DFT results

At the rev-vdW-DF2 level, W5Si3 [I4/mcm] shows an average volume per atom of 14.4 Å³/atom.
At the rev-vdW-DF2 level, Rh2P [Fm-3m] shows an average volume per atom of 14.1 Å³/atom. In experiments on it, the volume is 13.85 Å³/atom (diffraction).